DFT results

We ran GGA-PBEsol on Li2InCl3 (space group No. 71) and found that its V/N is 21.5 Å³ per atom.
We ran DFT-LDA on CuZn2GaTe4 (space group No. 121) and found that its V/N is 26.9 Å³ per atom.
When Ag4Sn (space group No. 87) is calculated with MACE-MPA-0 (machine-learned potential), the V/N is 19.1 Å³ per atom.
We ran r2SCAN+D3(BJ)-ATM on Fr2AgGaF6 (space group No. 225) and found that its V/N is 17.5 Å³ per atom.
We ran HSE on La5Ag (space group P4/mmm) (+3% biaxial strain in the (110) plane) and found that its V/N is 36.2 Å³ per atom.
We ran HSE on RbCrTe2 (space group No. 160) and found that its V/N is 31.2 Å³ per atom.
When CoCu5 (space group P2/m) is calculated with EAM (force field), the V/N is 11.7 Å³ per atom.
We ran r2SCAN+rVV10 on laitakarite (Bi4Se3) (space group R-3m) and found that its V/N is 30.7 Å³ per atom. Experiment gives it a volume of 30.08 Å³/atom (diffraction).